Computed values

GaP3Ti2 (P-6m2) by LDA => calculated band gap 0.00 eV
ordered Cd0.875Mg0.125Se (P3m1) by r²SCAN => calculated band gap 1.22 eV
CuGaO4Si (Cc), -1% biaxial strain parallel to (001) by HSE => calculated band gap 1.75 eV
LuNi2Si2 (I4/mmm), with the lattice vectors of LuPt2Si2 by WC => calculated band gap 0.00 eV
AlBi2FeO6 (Cm), with the lattice vectors of Bi2RuFeO6 by WC => calculated band gap 0.00 eV
ordered WTe1.5S0.5, two-dimensional crystal by GGA-PBEsol => calculated band gap 1.24 eV
ordered Hf0.25Zr0.75S2 (P-42m), under 3 GPa by HSE06@PBE => calculated band gap 2.06 eV
Pb2SeTe (P3m1) by WC => calculated band gap 0.79 eV [measured: PbSe0.5Te0.5 (alloy, Fm-3m): band gap = 0.3 eV (300 K, optical gap)]
ordered Nb0.5Ta0.5SSe (P3m1), under biaxial strain of +3% in the (0001) plane, other dimensions fixed by PBE+D3(BJ) => calculated band gap 0.00 eV
ordered MoSe0.5Te1.5 (P3m1), [0001] axis strained uniaxially by -1% by GW (G0W0@PBE) => calculated band gap 0.86 eV
BeLa2Sb2Te (P-6m2), at 6 GPa by GW (G0W0@PBE) => calculated band gap 0.50 eV
1T-HfS2 (P-3m1), +2% uniaxial strain along [11-20] by GW (G0W0@PBE) => calculated band gap 1.83 eV [measured: HfS2 (P-3m1): band gap = 1.96 eV (n-type)]
GaO3Sc (R3c) by mBJ => calculated band gap 5.95 eV
NaCl-type IRb by B3LYP => calculated band gap 5.27 eV [measured: band gap = 6.1 eV (rocksalt)]
rock-salt PbTe (Fm-3m), -1.5% biaxial strain parallel to (110) by GGA-PBE => calculated band gap 0.63 eV [measured: unstrained PbTe (rock salt, Fm-3m): band gap = 0.19 eV (4 K, earlier experiment)]
Ag2NaS4Sb (I-42m) by r²SCAN => calculated band gap 0.97 eV
Sc2S2Se (P-3m1) by LDA => calculated band gap 1.02 eV
HfZrGe2O8 (P2) by LDA => calculated band gap 3.45 eV
YGa5N6 (Cm) by PBE0@PBE => calculated band gap 3.48 eV
MgLa2O4 (I4/mmm), +1.6% biaxial strain in the (001) plane, other dimensions held by HSE06@PBE => calculated band gap 4.28 eV
Si3TiV4 (I4/mcm) by r²SCAN => calculated band gap 0.00 eV
Co3Cu2 (P3m1), +2% biaxial strain in the (0001) plane by r²SCAN => calculated band gap 0.00 eV
BeLiP (P4/nmm), under biaxial strain of +1.5% in the (001) plane, other dimensions fixed by HSE => calculated band gap 1.84 eV
ordered Ge0.75Si0.25 (P3m1), shear strain of +3.6% between the [1-100] and [0001] directions by GGA-PBE (remark: doubtful: the gap is so narrow that the bands may be crossed or inverted) => calculated band gap 0.02 eV
Pb2SnTiO6 (Fm-3m), at 1.5 GPa by HSE => calculated band gap 4.25 eV
FeNaO2 (C2/m) by HSE => calculated band gap 2.81 eV
Se4SnTi, two-dimensional crystal by HSEsol => calculated band gap 0.00 eV
NiAs-type PdSb, initially P63/mmc by LDA (VWN) => calculated band gap 0.00 eV [measured: band gap = 0 eV (B8_1, a metal, no gap)]
ordered Mg0.5Zn0.5S0.5Se0.5 (P3m1) by LDA => calculated band gap 1.90 eV
Ca2TiSnO6 (P4/mmm), on the lattice of Sr2TiSnO6 by PBE0 => calculated band gap 3.97 eV
BaO6PbSn2 (P4/mmm) by WC => calculated band gap 0.75 eV
Cu3Sn (P-3m1), under 2 GPa by LDA => calculated band gap 0.00 eV [measured: Cu3Sn (Cmcm) at ambient pressure: band gap = 0 eV (metallic, no gap)]